First-principles data

With HSE06 hybrid DFT, we obtain for Ge2STe (100) [P2_1/m] (thickness t = 5.8 Å) (remark: doubtful: the cell's symmetry or starting geometry may have kept it from a lower structure) a conduction band minimum below the vacuum level of 3.20 eV.

Calculations on an antimony atom occupying a sulfur lattice site (Sb_S) in GaS [R-3m] (site fraction 1/26) with HSE06+D3(BJ) yield a calculated largest energy gap near the Fermi level of 1.969 eV and a calculated energy gap between occupied and unoccupied states of 0.000 eV. Measurements on GaS (3-layer polytype, R-3m) find a band gap of 2.55 eV (film, room-temperature photoluminescence).

With HSE12s, we obtain for a sheet of ZrSeHI [R3m] (1 layer) a calculated Eg of 2.58 eV.

With HISS, we obtain for the (110) surface of Sr3YZn4 [P4/mmm] (13.2 Å film) (remark: doubtful: it includes the strain energy of another functional's geometry) an E_surf of 0.65 J/m^2.

Calculations on Pd5ScSb [P4/mmm] with MN15-L yield a DOS near EF (about ±0.4 eV) of 0.225 states/eV per atom.

With HSE06 hybrid DFT, we obtain for Pb substituting for Al (3-fold site) in NiAl3 [Pnma] (1 in 24) a substitution energy of 2.03 eV.

With r2SCAN+D3(BJ), we obtain for a 2D slab of NbTiSe [P4/nmm] (2 layers thick) a DOS near EF (about ±0.2 eV) of 0.567 states/eV per atom.

With r2SCAN meta-GGA, we obtain for a silver atom occupying a copper lattice site (Ag_Cu) (next to 4 Al, 1 Cu and 3 Ni) in Al2Cu3Ni3 [R3m] (site fraction 1/12) an a-axis lattice constant of 4.040 Å, a lattice constant c of 19.85 Å, a mean distance between the dopant and its 8 nearest neighbours of 2.549 Å and a volume change per atom of 1.708 %.

Calculations on RhCoF6 (11-20) [R-3] (thickness t = 12.4 Å) with r2SCAN meta-GGA yield a net magnetization of 0.50 Bohr magnetons per atom.

Calculations on a platinum atom occupying a copper lattice site (Pt_Cu) in Al3CuTi2 [P3m1] (site fraction 1/4) with DFT (PBEsol) yield a DOS near EF (about ±0.4 eV) of 0.727 states/eV per atom.

Calculations on a neutral In interstitial in Rb2ScInBr6 [R-3] (30-atom cell) with HSE06 hybrid DFT yield a calculated largest energy gap near the Fermi level of 2.378 eV, a calculated energy gap between occupied and unoccupied states of 0.780 eV, a net magnetic moment of the simulation cell (spin only) of 1 Bohr magnetons and a highest spin moment of any atom of 0.219 Bohr magnetons.

With r2SCAN meta-GGA, we obtain for Sc3AsS2 (10-10) [P-3m1] (thickness t = 12.9 Å) a work function of 3.61 eV.

With DFT (PBEsol), we obtain for Hg2MgS3 (010) [Imm2] (thickness t = 12.3 Å) a conduction band minimum below the vacuum level of 4.95 eV.

With r2SCAN meta-GGA, we obtain for PdNbHf (100) [P4/nmm] (thickness t = 5.1 Å) a work function of 3.72 eV.

With PBEsol+DMFT, we obtain for the neutral molybdenum vacancy (V_Mo) in MoSi3C4 [Pmm2] (32-atom supercell) a maximum long-time d-shell magnetic moment in the paramagnetic phase of 0.326 Bohr magnetons and a maximum short-time (τ = 0) d-shell moment of 1.775 Bohr magnetons.

With r2SCAN meta-GGA, we obtain for Mo4WSi3 (101) [I4/mcm] (thickness t = 4.4 Å) an E_surf of 2.32 J/m^2.

With r2SCAN+D3(BJ)-ATM, we obtain for the neutral copper vacancy (V_Cu) (site 3 of 3) in Cu3Pt [C2/m] (in the copper-rich limit, using a cell of 32 atoms) (remark: doubtful: it includes the strain energy of another functional's geometry) an E_form of 1.47 eV.

With BEEF-vdW, we obtain for Sn3Ni2RhSc3 (10-10) [P-62m] (thickness t = 12.6 Å) a DOS near EF (about ±0.2 eV) of 0.634 states/eV per atom.

Calculations on Sc6As4SeS [C2] with PET-OMat-S (machine-learned potential) yield a formation enthalpy of -1.53 eV per atom.

Calculations on PdLaGeN (100) [P4/nmm] (thickness t = 7.9 Å) with vdW-DF-cx yield a DOS near EF (about ±0.2 eV) of 0.469 states/eV per atom.

With DFT (PBEsol), we obtain for Ga3ZnSr [Fmm2] a Debye temperature ΘD from the average sound velocity of 284.6 K.

With HSE06 hybrid DFT, we obtain for the (11-20) surface of hexagonal perovskite RbCoCl3 [P63/mmc] (13.8 Å film) a mean nearest-neighbor separation of 2.620 Å, a distance between the top and bottom atomic planes of the slab of 13.74 Å and a separation of the closest pair of atoms of 2.387 Å.

Calculations on the neutral indium vacancy (V_In) (site 3 of 4) in GaIn4ScN6 [Cm] (36-atom supercell, elemental reference states) with PET-OMat-S (machine-learned potential) yield an E_form of 6.11 eV.

Calculations on BiSb2GaTe6 [Cm] with HSE06 hybrid DFT (remark: doubtful: the average over energy may be far from the value at the Fermi level itself, and can even change the other way) yield a DOS near EF (about ±0.4 eV) of 0.166 states/eV per atom.

With SevenNet-0 (machine-learned potential), we obtain for Mg7In2 [P-31m] a V/N of 23.4 Å3/atom.

Calculations on MnLiO2 [Fddd] with r2SCAN+rVV10 yield a calculated largest energy gap near the Fermi level of 1.564 eV and a calculated energy gap between occupied and unoccupied states of 1.564 eV.

With mBEEF, we obtain for CdLiCsTe2 [I-4m2] an average electron effective mass of 0.23 m0.

With N12-SX, we obtain for rhombohedral BiBaO3 a calculated Eg of 1.01 eV.

With DFT (PBEsol), we obtain for a manganese atom occupying an iron lattice site (Mn_Fe) (site 2 of 5) in Co3Fe5B8 [Pmm2] (x_Mn = 20%) a DOS near EF (about ±0.4 eV) of 0.660 states/eV per atom, a spin polarization near the Fermi level of -22.74 %, a net magnetic moment of the simulation cell (spin only) of 5.279 Bohr magnetons and a highest spin moment of any atom of 1.588 Bohr magnetons.

With MS-B86bl, we obtain for SnSr4P [P4/mmm] a DOS near EF (about ±0.2 eV) of 0.421 states/eV per atom.

Calculations on a neutral palladium antisite on the silver site (Pd_Ag) (site 1 of 3) in Ag5Pd2 [C2/m] (28-atom supercell) with r2SCAN+SOC yield a DOS near EF (about ±0.4 eV) of 0.266 states/eV per atom.

With r2SCAN meta-GGA, we obtain for InGa4Te7 [Pmn21] a calculated largest energy gap near the Fermi level of 1.175 eV.